Formula & Space group & Case & Method & Remark & Result & experimental value \\
\hline
ordered Mg$_{0.2}$Cd$_{0.4}$Hg$_{0.4}$S & #160 & at 4 GPa & r2SCAN & - & lattice constant a 4.067 Å; lattice constant c 49.65 Å; density 5.678 g/cm³; mean distance to the nearest neighbour 2.473 Å; shortest distance from Mg to its first shell of neighbours 2.396 Å; longest distance from Mg to its first shell of neighbours 2.432 Å & - \\
ordered Mg$_{0.5}$Zn$_{0.5}$S$_{0.5}$Se$_{0.5}$ & #6 & -0.8% isotropic strain within the (001) plane & PBEsol & - & lattice constant a 5.620 Å; lattice constant b 3.948 Å; lattice constant c 8.029 Å; density 3.742 g/cm³; mean distance to the nearest neighbour 2.388 Å; shortest distance from Mg to its first shell of neighbours 2.427 Å & - \\
PbCdSe$_2$ & #156 & - & HSE06 & - & lattice constant a 4.401 Å; lattice constant c 24.12 Å; density 5.880 g/cm³; mean distance to the nearest neighbour 2.763 Å; shortest distance from Cd to its first shell of neighbours 2.653 Å; longest distance from Cd to its first shell of neighbours 2.737 Å & - \\
C6H2B2Cl2O4 & P-1 & - & r2SCAN+D3(BJ) & - & lattice constant a 4.372 Å; lattice constant b 6.745 Å; lattice constant c 7.474 Å; density 1.871 g/cm³; mean distance to the nearest neighbour 1.348 Å & a = 4.411, b = 6.761, c = 7.515 Å (100 K, diffraction, on the paper's own axes) \\
Hf2Ni3CuGa2 & P3m1 & -1.5% uniaxial strain along [0001] & r2SCAN & - & lattice constant a 4.085 Å; lattice constant c 7.838 Å; density 10.79 g/cm³; mean distance to the nearest neighbour 2.484 Å; shortest distance from Ni to its first shell of neighbours 2.410 Å; longest distance from Ni to its first shell of neighbours 2.728 Å & - \\
Nb2WMoSe8 & Pmm2 & - & r2SCAN+D3(BJ) & - & lattice constant a 3.379 Å; lattice constant b 12.91 Å; lattice constant c 5.853 Å; density 7.136 g/cm³; mean distance to the nearest neighbour 2.560 Å; shortest distance from Nb to its first shell of neighbours 2.578 Å & - \\
C$_6$Br$_6$ & #14 & +1.5% isotropic strain within the (100) plane & HSE06+D3 & - & lattice constant a 8.478 Å; lattice constant b 4.228 Å; lattice constant c 17.54 Å; density 3.264 g/cm³; mean distance to the nearest neighbour 1.634 Å; shortest distance from C to its first shell of neighbours 1.397 Å & - \\
TaPt2Se3Te3 & Cm & at 4 GPa & r2SCAN+rVV10 & - & lattice constant a 18.83 Å; lattice constant b 3.735 Å; lattice constant c 5.822 Å; density 9.664 g/cm³; mean distance to the nearest neighbour 2.556 Å & - \\
Ta$_2$WGe$_2$ & #127 & -3% isotropic strain within the (001) plane & r2SCAN & - & lattice constant a 6.484 Å; lattice constant c 3.720 Å; density 14.67 g/cm³; mean distance to the nearest neighbour 2.542 Å; shortest distance from W to its first shell of neighbours 2.520 Å; longest distance from W to its first shell of neighbours 2.520 Å & - \\
Mn$_3$Co$_4$ & #139 & - & r2SCAN & - & lattice constant a 2.852 Å; lattice constant c 20.10 Å; density 8.137 g/cm³; mean distance to the nearest neighbour 2.438 Å; shortest distance from Co to another atom 2.380 Å & - \\
IrAg$_2$CuAl$_4$ & #156 & - & r2SCAN & - & lattice constant a 4.225 Å; lattice constant c 8.124 Å; density 7.661 g/cm³; mean distance to the nearest neighbour 2.548 Å & - \\
Ta$_2$B & #140 & +3% isotropic strain within the (001) plane & r2SCAN & - & lattice constant a 5.964 Å; lattice constant c 4.780 Å; density 14.56 g/cm³; mean distance to the nearest neighbour 2.479 Å; shortest distance from B to its first shell of neighbours 2.390 Å; longest distance from B to its first shell of neighbours 2.524 Å & unstrained Ta2B (I4/mcm): density = 15.16 g/cm³ (X-ray); unstrained Ta2B (tetragonal, I4/mcm): a = 5.78 Å \\
Mn$_3$Pt$_4$Ni & #65 & - & PBEsol & - & lattice constant a 7.361 Å; lattice constant b 7.696 Å; lattice constant c 3.839 Å; density 15.33 g/cm³; mean distance to the nearest neighbour 2.653 Å; shortest distance from Mn to its first shell of neighbours 2.649 Å & - \\
La$_2$BiTe & #67 & +1.5% isotropic strain within the (001) plane & r2SCAN & - & lattice constant a 9.451 Å; lattice constant b 13.36 Å; lattice constant c 9.191 Å; density 7.031 g/cm³; mean distance to the nearest neighbour 3.291 Å; shortest distance from Te to its first shell of neighbours 3.289 Å & - \\
La$_2$Pt$_2$Pd$_4$B & #139 & -2% isotropic strain within the (001) plane & r2SCAN & - & lattice constant a 5.947 Å; lattice constant c 8.771 Å; density 11.82 g/cm³; mean distance to the nearest neighbour 2.355 Å; shortest distance from La to its first shell of neighbours 2.974 Å; longest distance from La to its first shell of neighbours 3.040 Å & - \\
SiH$_8$ & #119 & at 1 GPa & HSE06+D3 & - & lattice constant a 5.046 Å; lattice constant c 7.000 Å; density 0.673 g/cm³; mean distance to the nearest neighbour 1.153 Å; shortest distance from Si to its first shell of neighbours 1.480 Å; longest distance from Si to its first shell of neighbours 1.480 Å & - \\
ordered Si$_{0.5}$Ge$_{0.125}$Sn$_{0.375}$ & #156 & -1.6% isotropic strain within the (0001) plane & r2SCAN & - & lattice constant a 4.099 Å; lattice constant c 13.75 Å; density 4.489 g/cm³; mean distance to the nearest neighbour 2.486 Å; shortest distance from Ge to its first shell of neighbours 2.480 Å; longest distance from Ge to its first shell of neighbours 2.665 Å & - \\
ordered Si$_{0.5}$Ge$_{0.5}$C & #156 & at 2 GPa & HSE06 & - & lattice constant a 3.136 Å; lattice constant c 20.55 Å; density 4.734 g/cm³; mean distance to the nearest neighbour 1.906 Å; shortest distance from Si to its first shell of neighbours 1.878 Å; longest distance from Si to its first shell of neighbours 1.912 Å & - \\
HfTaV$_2$Ge$_2$ & #99 & - & r2SCAN & - & lattice constant a 3.628 Å; lattice constant c 7.173 Å; density 10.67 g/cm³; mean distance to the nearest neighbour 2.606 Å & - \\
antiperovskite Sc$_3$InN & #221 & +1.2% isotropic strain within the (111) plane & r2SCAN & - & lattice constant a 4.491 Å; density 4.834 g/cm³; mean distance to the nearest neighbour 2.428 Å; shortest distance from Sc to its first shell of neighbours 2.246 Å; longest distance from Sc to its first shell of neighbours 2.246 Å; strain normal to the (111) plane -0.519 % & unstrained Sc3InN (Pm-3m): a = 4.45 Å (powder) \\
Ti5Co2 & C2/c & -2% uniaxial strain along [010] & r2SCAN & - & lattice constant a 13.77 Å; lattice constant b 5.466 Å; lattice constant c 5.670 Å; density 5.570 g/cm³; mean distance to the nearest neighbour 2.326 Å; shortest distance from Co to its first shell of neighbours 2.296 Å & - \\
NaCl3 & R-3m & -1% uniaxial strain along [1-100] & PBEsol & doubtful & lattice constant a 4.341 Å; lattice constant c 21.25 Å & - \\
ZrTaSe2Te2 & P-3m1 & at 2 GPa & r2SCAN+D3(BJ) & - & lattice constant a 3.695 Å; lattice constant c 12.60 Å; density 7.638 g/cm³; mean distance to the nearest neighbour 2.726 Å; shortest distance from Ta to its first shell of neighbours 2.781 Å; longest distance from Ta to its first shell of neighbours 2.781 Å & - \\
In$_2$ZnSiO$_4$ & #12 & +3% isotropic strain within the (001) plane & r2SCAN & - & lattice constant a 13.34 Å; lattice constant b 2.962 Å; lattice constant c 5.148 Å; density 6.370 g/cm³; mean distance to the nearest neighbour 1.969 Å; shortest distance from In to its first shell of neighbours 2.277 Å & - \\
Ca2MnCrF10 & P-1 & at 6 GPa & HSE06 & - & lattice constant a 4.967 Å; lattice constant b 5.460 Å; lattice constant c 7.471 Å; density 3.551 g/cm³; mean distance to the nearest neighbour 1.911 Å; mean distance from the Mn site to its 6 nearest neighbours 1.917 Å & - \\
Rb$_2$AgCrI$_6$ & #164 & nonmagnetic calculation & r2SCAN & - & lattice constant a 7.985 Å; lattice constant c 7.118 Å; density 4.615 g/cm³; mean distance to the nearest neighbour 2.996 Å & - \\
ordered In$_{0.25}$Ga$_{0.25}$Al$_{0.5}$N & #156 & - & PBEsol & - & lattice constant a 3.226 Å; lattice constant c 10.55 Å; density 5.144 g/cm³; mean distance to the nearest neighbour 1.929 Å & - \\
Sr$_2$Er$_2$Cr$_4$O$_{11}$ & #65 & - & PBE+U & - & lattice constant a 7.847 Å; lattice constant b 15.27 Å; lattice constant c 3.855 Å & - \\
C$_{22}$H$_8$S$_6$ & #2 & at 1 GPa & r2SCAN+D3(BJ) & - & lattice constant a 3.766 Å; lattice constant b 13.44 Å; lattice constant c 16.55 Å; density 1.915 g/cm³; mean distance to the nearest neighbour 1.311 Å; shortest distance from H to its first shell of neighbours 1.080 Å & C22H8S6 (P-1): a = 3.894, b = 14.334, c = 16.551 Å (single crystal, 298 K, single-crystal X-ray diffraction, on the paper's own axes) \\
Mg2PbZnTe4 & Pm & - & r2SCAN & - & lattice constant a 7.613 Å; lattice constant b 4.533 Å; lattice constant c 8.703 Å; density 5.065 g/cm³; mean distance to the nearest neighbour 2.753 Å; β of the conventional cell 114.8 ° & - \\
GeSi6C3 & R3m & - & r2SCAN+rVV10 & - & lattice constant a 3.112 Å; lattice constant c 50.61 Å; density 3.252 g/cm³; mean distance to the nearest neighbour 1.985 Å; shortest distance from Ge to its first shell of neighbours 2.149 Å; longest distance from Ge to its first shell of neighbours 2.149 Å & - \\
Ti$_2$Cr$_2$C$_3$N & #166 & - & r2SCAN & - & lattice constant a 2.946 Å; lattice constant c 28.77 Å; density 5.751 g/cm³; mean distance to the nearest neighbour 2.057 Å & - \\